Simulation summary

crystal & space group & system & functional & remark & result & expt. \\
\hline
Ge5Se6 & C2/m & V_Ge[0] center (site 1 of 3), simulation box of 33 atoms & GGA-PBEsol & - & N(E) within ~0.4 eV of EF 0.443 states/eV per atom & - \\
Ag6GaAl & P4/mmm & Mg_Ag center (next to 8 Ag and 4 Ga), 1-in-24 replacement & GGA-PBEsol & - & N(E) within ~0.4 eV of EF 0.301 states/eV per atom & - \\
VCu5Al2 & Pmmm & neutral Cu vacancy (next to 4 Al, 2 Cu and 2 V), 32-atom cell & GGA-PBEsol & - & N(E) within ~0.4 eV of EF 0.443 states/eV per atom; net spin magnetic moment per cell 0.000 μ_B; largest on-site spin moment 1.400 μ_B & - \\
La2Au4CuGa3 & P-4m2 & Pd substituting for Au (site 3 of 3), 5% Pd & HISS & - & N(E) within ~0.4 eV of EF 0.410 states/eV per atom & - \\
Hf4TaC3N2 & Cm & V_N[0] center (next to 4 Hf and 2 Ta), simulation box of 30 atoms & r2SCAN meta-GGA & - & N(E) within ~0.4 eV of EF 0.246 states/eV per atom & - \\
Cu3Mo2O9 & P-1 & - & GGA-PBEsol & doubtful: the cells may be in different spin or electronic states, so their differences needn't come from the stated change & N(E) within ~0.4 eV of EF 0.227 states/eV per atom; spin polarization ratio near the Fermi energy -10.42 %; largest on-site spin moment 0.502 μ_B & Cu3Mo2O9 (monoclinic P2_1/m, P21/m): ordered moment = 0.5 μB (for Cu, 1.6 K, neutron powder diffraction) \\
Mg3Rh3In & R-3m & Co substituting for Rh, 16.7% Co & HSE12s & doubtful: the run may have ended in a false, metastable or unconverged electronic or spin state & N(E) within ~0.4 eV of EF 0.277 states/eV per atom & - \\
NbMo & Pm-3m & Hf_Nb center, with 25% hafnium & GGA-PBEsol & - & N(E) within ~0.4 eV of EF 0.956 states/eV per atom & - \\
MgFe6P4 & P-6m2 & Zn_Fe center (11-fold site), with 16.7% zinc & GGA-PBEsol & - & N(E) within ~0.4 eV of EF 0.758 states/eV per atom; spin polarization ratio near the Fermi energy -20.53 %; net spin magnetic moment per cell 1.497 μ_B; largest on-site spin moment 0.522 μ_B & - \\
LaCu4Ga6 & P-6m2 & La_Cu[0] center (8-fold site), simulation box of 33 atoms & HSE06 hybrid DFT & - & N(E) within ~0.4 eV of EF 0.261 states/eV per atom & - \\
CrFeRh4Ga2 & P4/mmm & Pd substituting for Rh, 1 in 16 & r²SCAN+rVV10 & - & N(E) within ~0.4 eV of EF 0.515 states/eV per atom; spin polarization ratio near the Fermi energy 27.00 %; net spin magnetic moment per cell 32.61 μ_B; largest on-site spin moment 3.453 μ_B & - \\
RuIrCo & I4mm & Pd_Ru center, 1-in-9 replacement & r2SCAN meta-GGA & - & N(E) within ~0.4 eV of EF 1.114 states/eV per atom; spin polarization ratio near the Fermi energy -12.29 %; net spin magnetic moment per cell 18.75 μ_B; largest on-site spin moment 1.911 μ_B & - \\